DFT results

Crystal & Symmetry & Case & Theory & Cell volume per atom [Å3/atom] & observed \\
\hline
lithium niobite (LiNbO2) & P-6m2 & - & GGA-PBEsol & 9.9 & LiNbO2 (P63/mmc): volume = 9.66 Å³/atom (diffraction) \\
MoN & F-43m & - & DFT-LDA & 12.1 & MoN (P63mc): volume = 10.01 Å³/atom (diffraction) \\
AlTlPAs & R3m & - & PET-OMAD-S (machine-learned potential) & 24.9 & - \\
Pb2HgSe3 & P-3m1 & - & MACE-MPA-0 (machine-learned potential) & 28.0 & - \\
brucite-type H2NiO2 & - & - & LDA+U & 7.1 & volume = 7.80 Å³/atom (293 K, diffraction) \\
magnesium scandium sulfide thiospinel & - & under biaxial strain of -1.5% in the (001) plane & GGA-PBEsol & 20.9 & unstrained MgSc2S4 (Fd-3m): volume = 21.43 Å³/atom (diffraction) \\
Zn4Fe2K2O7 & P42/mnm & - & PBE+U & 13.7 & - \\
SnHfSr2O6 & C2/m & - & MACE-MPA-0 (machine-learned potential) & 13.8 & - \\